Calculated properties

Within LAK, HfSi2O6 [C222] is found to have a calculated energy band gap of 5.0 eV. Within HSE06@PBE, In2Na2GeS6 [Cc] (-0.8% axial strain in the [001] direction) is found to have a calculated energy band gap of 3.3 eV. Measurements on unstrained In2Na2GeS6 (Cc) find a band gap of 3.17 eV (powder, 298 K, UV-vis diffuse reflectance). Al2GaP3 [Cm] was studied in LDA+SOC, where its calculated energy band gap equals 1.5 eV. CaFCl [P4/nmm] ((001)-plane biaxial strain: +1.5%) was studied in DFT (LDA), where its calculated energy band gap equals 5.4 eV. GaBNP [P3m1] (under 5 GPa pressure) was studied in PBE0@PBE, where its calculated energy band gap equals 2.1 eV. SnZnO2 [P4mm] was studied in r2SCAN+rVV10, where its calculated energy band gap equals 1.7 eV. Within DFT-HSE06, Al2ScBN4 [P3m1] (in the unit cell of GaAl2BN4) is found to have a calculated energy band gap of 3.5 eV. Within PBE+D3(BJ), a 2D slab of InOCl (+2.4% in-plane biaxial strain) is found to have a calculated energy band gap of 2.4 eV. CrSr2N3 [P-1] (under 12 GPa pressure) was studied in HSEsol, where its calculated energy band gap equals 1.8 eV. CuRh [P-6m2] ((0001)-plane biaxial strain: -1%) was studied in DFT-PBEsol, where its calculated energy band gap equals 0.0 eV. Mg2HfZrO6 [P4/mmm] was studied in HSE06@PBE, where its calculated energy band gap equals 2.2 eV. Within DFT-PBEsol, MgZn5O6 [P3m1] (+2% biaxial strain in the (0001) plane, other dimensions held) is found to have a calculated energy band gap of 0.9 eV. CoCu [R-3m] (+1.5% uniaxial strain along [11-20], other dimensions held) was studied in MS2, where its calculated energy band gap equals 0.0 eV. B1 TmSb was studied in DFT-r2SCAN, where its calculated energy band gap equals 0.0 eV. TaSrTe3 [P6_3/mmc] (in the unit cell of BaTaTe3) was studied in DFT-PBE, where its calculated energy band gap equals 0.0 eV. Within HSE03, a 2D slab of WSe2 is found to have a calculated energy band gap of 2.0 eV. Within TPSS, Ni4YB [P6/mmm] ((10-10)-plane biaxial strain: +3.6%) is found to have a calculated energy band gap of 0.0 eV. As measured, unstrained Ni4YB (P6/mmm) has a band gap of 0 eV (a metal, no gap). Within PW91, AlLiSi2N4 [I-4] is found to have a calculated energy band gap of 3.3 eV. A 2D slab of WS2 (-0.8% in-plane biaxial strain) was studied in HSE06@PBE, where its calculated energy band gap equals 2.4 eV. Zr2HfBa3O9 [Cmmm] (+2.4% shear deformation between [100] and [001]) was studied in DFT-PBEsol, where its calculated energy band gap equals 3.2 eV. Within HSE06@PBE, GaInBi2O6 [P-6m2] is found to have a calculated energy band gap of 2.3 eV. HgSTe4 [Pmmn] was studied in DFT-PBE, where its calculated energy band gap equals 0.0 eV. GeSi2 [I-4m2] (-0.5% biaxial strain in the (001) plane) was studied in DFT-HSE06, where its calculated energy band gap equals 1.1 eV. Within HSE06@PBE, InGaAlSb3 [Cc] is found to have a calculated energy band gap of 0.9 eV.